| Formula | Space group | System | Theory | Remark | Result | measured |
|---|---|---|---|---|---|---|
| Si2GeSn | P3m1 | +2% biaxial strain in the (0001) plane | GFN1-xTB (tight binding) | - | wavenumber of the lowest-lying optical phonon at the Brillouin zone centre (negative if imaginary) 41.06 cm⁻¹ | - |
| GaAl5N6 | P31m, trigonal | (11-20) plane strained biaxially by -1% | PBE | - | cell length a 5.410 Å; cell length c 5.011 Å; D_calc 3.745 g cm⁻³; average nearest-neighbor distance 1.898 Å; shortest N–neighbor distance in the first coordination shell 1.885 Å; maximum distance from N to its first-shell neighbors 1.971 Å | - |
| hcp Co | P63/mmc | +2.4% biaxial strain in the (0001) plane | PBEsol | doubtful | mean magnitude of the group velocity on the Fermi surface 3.400 10⁵ m/s; elastic strain energy 17.33 meV/atom | - |
| TaSnSe4 | P2/m | - | r2SCAN | - | density of electronic states g(E) within roughly 0.2 eV on either side of the Fermi level 0.402 states/eV per atom | - |
| Ca3SSe2 | P-6m2, hexagonal | P-6m2 ordered phase, 19% dissimilar pairs | PBE | - | configurational energy relative to the ordered P-6m2 structure containing 38% unlike pairs -9.705 meV/atom | - |
| rock-salt ScN | Fm-3m | - | PBEsol | doubtful | average nearest-neighbor distance 2.236 Å; mean Sc-site bond distance (CN = 6) 2.236 Å | - |
| Fe2Ni | I4/mmm | at 3 GPa | PBE | - | cell length a 2.480 Å; cell length c 11.06 Å; D_calc 8.319 g cm⁻³; average nearest-neighbor distance 2.480 Å; shortest Ni–neighbor distance in the first coordination shell 2.480 Å; maximum distance from Ni to its first-shell neighbors 2.513 Å | - |
| SiGe | P6_3/mmc, hexagonal | - | PET-OMAD-S (machine-learned potential) | - | V/N 21.2 Å^3/atom | - |
| fluorite-type LuH2 | Fm-3m | +1% biaxial strain in the (111) plane, other dimensions held | PBE | - | wavenumber of the lowest-lying optical phonon at the Brillouin zone centre (negative if imaginary) 921.1 cm⁻¹ | - |
| TaWSe4 | P-3m1, trigonal | - | rSCAN | - | density of electronic states g(E) within roughly 0.4 eV on either side of the Fermi level 0.328 states/eV per atom | - |
| WZ GaAs | - | - | GW (G0W0@PBE) | - | calculated bandgap energy 0.90 eV | GaAs (zincblende, F-43m): band gap 1.42 eV (300 K, modulated photoreflectance) |
| In2AlP2Sb | I-4m2 | -0.75% biaxial strain in the (001) plane | LDA | - | elastic strain energy 0.820 meV/atom; avg. in-plane stress (+ = tension) -0.688 GPa | - |
| Hg8WSSe6 | P3m1 | - | rVV10 | - | D_calc 7.597 g cm⁻³; average nearest-neighbor distance 2.650 Å; cell length a 4.364 Å; cell length c 30.41 Å; average distance from the Hg site to its first coordination shell 2.935 Å | - |
| Ge3Si3N8 | R3 | - | PET-OMat-S+D3(BJ) (machine-learned potential) | - | elastic tensor component C44 107.3 GPa | - |
| NaGaSeTe | R3m, rhombohedral | in the InGaSeTe lattice | PBE+D3(BJ) | - | average nearest-neighbor distance 2.764 Å; mean Na-site bond distance (CN = 4) 2.909 Å | - |
| In3Al3P4As2 | Cm, monoclinic | - | HSE06@PBE | - | calculated lowest direct bandgap 2.183 eV | - |
| Ga2AlSbAs2 | P3m1, trigonal | - | MACE-MPA-0 (machine-learned potential) | - | elastic tensor component C44 24.09 GPa | - |
| MnCoPtPd | Pmmm | - | MACE-MPA-0 (machine-learned potential) | - | bulk elastic modulus 176 GPa | - |
| MnNiSb6 | C2/m | - | PBEsol | - | mean Ni-site bond distance (CN = 6) 2.550 Å | - |
| Ga2AsSb | Pmm2, orthorhombic | - | PBE | - | V/N 26.8 Å^3/atom | - |
| NbTaSi2 | P4/mmm | - | r2SCAN | - | density of electronic states g(E) within roughly 0.2 eV on either side of the Fermi level 0.586 states/eV per atom; mean magnitude of the group velocity on the Fermi surface 5.956 10⁵ m/s; Voigt–Reuss–Hill shear modulus 73.47 GPa; E_Hill 191.5 GPa; elastic tensor component C11 257.1 GPa; elastic tensor component C12 180.2 GPa | - |
| Ru7Co | Im-3m, cubic | - | PBEsol | doubtful | V/N 13.3 Å^3/atom | - |
| Na2NiO2 | Immm | +2% uniaxial strain along [100] | LDA | - | V/N 11.8 Å^3/atom | unstrained Na2NiO2 (Cmc21): volume 11.84 Å³/atom (diffraction) |
| HfTiO4 | R-3m, rhombohedral | P = 15 GPa | PBEsol | - | calculated bandgap energy 1.58 eV | HfTiO4 (orthorhombic, Pbcn): optical gap 3.42 eV (film, annealed, indirect allowed transition, XPS Hf:Ti 0.38:0.62, optical absorption) |
| Sn2CGe | P-4m2, tetragonal | P = 6 GPa | PBEsol | - | cell length a 3.821 Å; cell length c 5.556 Å; D_calc 6.594 g cm⁻³; average nearest-neighbor distance 2.299 Å; shortest Ge–neighbor distance in the first coordination shell 2.513 Å; maximum distance from Ge to its first-shell neighbors 2.513 Å | - |
| Hf4CrN5 | I4/m, tetragonal | - | MACE-MPA-0 (machine-learned potential) | - | heat of formation -1.53 eV atom⁻¹ | - |
| BaLaCo2O6 | P4/mmm, tetragonal | (001) plane strained biaxially by +1% | PBEsol | - | calculated bandgap energy 0.00 eV | - |
| 10H-ZnS | P63mc | - | PW91 | - | electron effective mass m* 0.18 mₑ | ZnS (phase not stated): electron mass 0.28 m_e (300 K) |
| Si6C4SnGe | P1, triclinic | - | PET-OMat-S (machine-learned potential) | without LO-TO splitting | highest-frequency Γ mode without LO–TO splitting 748 cm⁻¹ | - |
| CdHgZn2S4 | P1, triclinic | P1 ordered phase, 54% dissimilar pairs | PET-OMat-S (machine-learned potential) | - | heat of formation -0.59 eV atom⁻¹ | - |
| Ni2GeSi | Pmn2_1, orthorhombic | - | rSCAN | - | density of electronic states g(E) within roughly 0.2 eV on either side of the Fermi level 0.292 states/eV per atom | - |
| GeSiO4 | Cmmm, orthorhombic | under +1.5% shear between [010] and [100] | HSE06@PBE | - | calculated lowest direct bandgap 4.634 eV | - |